Simulation summary

Within DFT (r2SCAN), AlIn₄LiS₅Se₃ [R3m, no. 160] is found to have a r2SCAN high-frequency relative permittivity of 6.55.
C₃Lu₄ [I4̄3d, no. 220] was studied in r2SCAN+rVV10, where its shear modulus of elasticity equals 49 GPa and its E equals 127 GPa.
Within r2SCAN+rVV10, the (112̄0) face of AlCNSi [P3m1, no. 156] is found to have a surface energy σ of 2.87 J/m2.
Within DFT (r2SCAN), MgCo3Ge2 [P6/mmm] is found to have a max. atomic moment of 1.13 μ_B, a Js of 0.00 T, an abs(P(EF)) of 0.00 % and an energetic preference for ferromagnetism over the lowest-lying alternative ordering of -29 meV per magnetic atom.
Within DFT (r2SCAN), Ir₂SiY₅ [I4/mcm, no. 140] is found to have a net magnetization of 0.00 Bohr magnetons per atom.
Bi2GeTe4 [R-3m] was studied in r2SCAN+rVV10, where its formation energy equals -0.20 eV atom⁻¹. Experimentally, it has a formation enthalpy of -149.8 kJ/mol (powder, 298 K, EMF of concentration cells).
Within HSE06+D3, F₂Ge [P2₁2₁2₁, no. 19] is found to have an ω_max(Γ) in HSE06 without LO-TO splitting of 577 cm^-1, a HSE06 Raman efficiency of the most intense line above 50 cm⁻¹ of 54.8 10⁻⁹ per cm and steradian, an integrated intensity of the strongest Raman mode normalized to the total spectral area, calculated with HSE06 of 22 %, a sum of HSE06 scattering efficiencies of all Raman peaks above 50 cm⁻¹ excluding longitudinal optical phonons of 250.7 10⁻⁹ per cm and steradian and an ω of the strongest Raman mode in HSE06 of 496 cm^-1.
AsGe₂O₆ [P4₂/mnm, no. 136] was studied in DFT (r2SCAN), where its net magnetization equals 0.00 Bohr magnetons per atom.
Within DFT (r2SCAN), LiNbZn₆ [Fm3̄m, no. 225] (remark: the magnetic order is undecided) is found to have a net magnetization of 0.04 Bohr magnetons per atom.
Within r2SCAN+rVV10, the (100) face of GePd₅Sb [P4/mmm, no. 123] is found to have a work function φ of 4.54 eV.
Ba4Au2Sn21 [Fmm2] was studied in DFT (r2SCAN), where its shear modulus of elasticity equals 15 GPa and its E equals 39 GPa.
Within DFT (r2SCAN), the (010) face of Cu₁₀Hf₇ [Cmce, no. 64] is found to have a surface energy σ of 2.07 J/m2.
Within DFT (r2SCAN), BeMg₄O₂₅Si₁₀ [Cmme, no. 67] is found to have a formation energy of -3.01 eV atom⁻¹.
The (121̄) face of Ca₂MgN₂ [P2₁/c, no. 14] was studied in DFT (r2SCAN), where its surface energy σ equals 0.82 J/m2.
Within DFT (r2SCAN), GeSi₅TaW₂ [C2, no. 5] is found to have a mass per unit volume of 10.08 g/cm3, a cohesive energy Ec of 5.91 eV atom⁻¹ and a total density of states (TDOS) at EF of 0.24 per eV per atom.
Within Boltzmann equation in r2SCAN+rVV10, Al2SeS2 [P3m1] (temperature: 300) is found to have a direction-averaged lattice contribution to the thermal conductivity at 300 K from Boltzmann transport theory at the r2SCAN level of 7.00 W/(m K), a lattice thermal conductivity along the least conductive direction at 300 K (dispersion-corrected r2SCAN) of 2.19 W/(m K), a highest-to-lowest directional ratio of lattice thermal conductivity κl at 300 K obtained by solving the BTE with r2SCAN force constants of 4.30, an average frequency-normalised phonon broadening at 300 K from r2SCAN including dispersion interactions of 2.1 % and an off-diagonal fraction κOD/κL at 300 K (BTE, r2SCAN) of 2.09 %.
H₂N₆Zr₇ [R3̄m, no. 166] was studied in PBEsol with the coupling to phonons, where its γ equals 15.22 mJ/(mol K²).
Within DFT (r2SCAN), the (010) face of Ba₄C₃Si₄ [P2₁, no. 4] is found to have a surface energy σ of 0.48 J/m2.
Within r2SCAN+rVV10, Br₂ClSc [Immm, no. 71] is found to have a shear modulus of elasticity of 18 GPa and an E of 43 GPa.
CsCuO [Cmcm, no. 63] was studied in r2SCAN+U, where its net magnetization equals 0.00 Bohr magnetons per atom.
Within r2SCAN+rVV10, the (021) face of Ge₂Ir₃Te [Pnma, no. 62] is found to have a surface energy σ of 1.39 J/m2.
Within HSE06+D3, CdCuRbTe₂ [Pnma, no. 62] is found to have a calculated E_gap of 1.43 eV.
Al₁₆Ba₈O₃₁ [P1, no. 1] was studied in DFT (r2SCAN), where its shear modulus of elasticity equals 44 GPa and its E equals 114 GPa.
Mo₃Si₃Tc₂ [Fmmm, no. 69] was studied in DFT (r2SCAN), where its superconducting gap variation across the Fermi surface (r2SCAN, SOC-corrected where applicable) equals 40 %, its London magnetic penetration depth of the defect-free crystal (r2SCAN plus any SOC correction) equals 97 nm, its ξ0 (clean limit, r2SCAN + any SOC correction) equals 20 nm, its λ × mean-squared phonon energy from r2SCAN (SOC correction included, if any) equals 392 meV² and its logarithmic moment ω_log of the Eliashberg spectral function at the r2SCAN level, after any spin-orbit correction equals 17.8 meV.